Calculated properties

Compound & Symmetry & Case & Functional & Result & experimental value \\
\hline
Nb5Ge3 & I4/mcm & (110) plane strained biaxially by -4.5% & DFT-LDA & computed band gap 0.00 eV & unstrained Nb5Ge3 (I4/mcm): band gap 0 eV (a metal, no gap) \\
MnWSb2 & P-3m1 & pressure: 6 GPa & DFT (PBEsol) & net magnetic moment μ 0.55 μ_B/atom & - \\
K3Re2OBr10 & I4/mmm & -1% uniaxial strain parallel to [001] & DFT (PBEsol) & a-axis length 7.410 Å; cell parameter along the c axis 17.50 Å; D_calc 4.509 g/cm3; mean distance to the closest neighbouring atom 2.565 Å; shortest bond length from O to its first coordination sphere 1.834 Å; longest O bond length in the first coordination shell 1.834 Å & - \\
ordered GaP0.5As0.5 & P3m1 & - & PBE0 & computed band gap 2.19 eV & GaP0.5As0.5 (alloy, F-43m): band gap 2.0 eV (300 K) \\